Computed values

In₂IrBa [Cmcm], +0.5% (001) biaxial strain / SevenNet-0 (machine-learned potential) / volume 27 Å³/atom [lab value: unstrained In2IrBa (Cmcm): volume 25.71 Å³/atom (diffraction)]
C₂₂H₃₂Se₄ [P1̄] / rVV10 (remark: without LO-TO splitting) / highest zone-center phonon 3030 cm-1
Ni₇Ta [P6̄m2] / vdW-DF2 (remark: doubtful: the average over energy may be far from the value at the Fermi level itself, and can even change the other way) / density of states within about 0.2 eV of the Fermi level 1.315 states/eV per atom
Mg4RhCd2Ag [R-3m] / r2SCAN / density of states within about 0.2 eV of the Fermi level 0.325 states/eV per atom
Nb₅Ge₃ [I4/mcm], (100)-plane biaxial strain: +1%, cell clamped out of plane / PET-MAD-S 1.6 (machine-learned potential) / energy relative to the unstrained cell 4.233 meV/atom / mean in-plane stress, positive in tension 3.985 GPa
HfAgScSe₄ [Imma] / PBEsol / volume 24 Å³/atom
IrAg2CuAl4 [P3m1], +1% biaxial strain in the (0001) plane / HSE06 / theoretical band gap 0.0 eV
Mg₂Pb₂SSe₃ [P4mm], at 3 gigapascals / GLLB-SC / hole mass (harmonic mean over directions) 0.297 m_e